DFT results

V(OH)2 (space group P-3m1) was studied in HSE06+D3, where its computed electronic band gap equals 2.73 eV. Within DFT (r2SCAN), Li6IrO6 (space group R-3) is found to have a computed electronic band gap of 1.06 eV. Within r²SCAN+rVV10, RbLuAgTe4 (space group P4/nmm) is found to have a computed electronic band gap of 0.00 eV. LaHSe (space group Pnma) was studied in DFT (PBE), where its computed electronic band gap equals 1.31 eV. Within DFT (r2SCAN), NbN (space group Pm-3m) is found to have a computed electronic band gap of 0.00 eV. In the lab, NbN (phase not stated) shows a band gap of 0 eV (a metal, no gap). Within HSEsol, MgCd2WO6 (space group R3) is found to have a computed electronic band gap of 3.80 eV. Within r²SCANh, Li2BeCl4 (space group I-42m) is found to have a computed electronic band gap of 7.65 eV. Y3FeO6 (space group R3) was studied in hybrid DFT (HSE06), where its computed electronic band gap equals 4.14 eV. Within DFT (r2SCAN), Cu2B2S3 (space group Cmcm) is found to have a computed electronic band gap of 0.75 eV. ScZr7Co16In8 (space group I4mm) was studied in DFT (r2SCAN), where its computed electronic band gap equals 0.00 eV. HoMgCu2Zn2 (space group Imm2) was studied in DFT (PBEsol) (remark: 4f levels left out), where its computed electronic band gap equals 0.00 eV. RbBi2F7 (space group P-3m1) was studied in DD-r²SCANH with spin-orbit coupling, where its computed electronic band gap equals 7.39 eV. Cs3Mg2HgBi3 (space group Pmmn) was studied in hybrid DFT (HSE06), where its computed electronic band gap equals 0.29 eV. Within r²SCAN+U, CaNiMnO5 (space group P-1) is found to have a computed electronic band gap of 1.64 eV. Within hybrid DFT (HSE06), LaScN2 (space group P4/nmm) is found to have a computed electronic band gap of 0.69 eV. Within r²SCAN+U, Ba2FeWO6 (space group I4/mmm) is found to have a computed electronic band gap of 1.66 eV. NaNiIO6 (space group P312) was studied in hybrid DFT (HSE06), where its computed electronic band gap equals 3.19 eV. Within DFT (r2SCAN), zinc-blende MnSb is found to have a computed electronic band gap of 0.00 eV. o-SiP2 (space group Pbam) was studied in DFT (r2SCAN), where its computed electronic band gap equals 1.55 eV. Measurements on SiP2 (Pbam) find an optical gap of 1.89 eV (300 K, optical absorption). Ca3AsCl3 (space group Pm-3m) was studied in evGW0, where its computed electronic band gap equals 4.05 eV. KGeTaS5 (space group P-1) was studied in hybrid DFT (HSE06), where its computed electronic band gap equals 1.55 eV. Ta2CTe2 (space group P-3m1) was studied in hybrid DFT (HSE06), where its computed electronic band gap equals 0.00 eV. Within hybrid DFT (HSE06), PdPS (space group Cmc21) is found to have a computed electronic band gap of 1.46 eV. In experiments on PdPS (Pbcn), the band gap is 1.4 eV (single crystal, 300 to 450 K, thermal gap, twice the activation energy, resistivity vs temperature). SrGaBO4 (space group I-4) was studied in hybrid DFT (HSE06), where its computed electronic band gap equals 6.03 eV.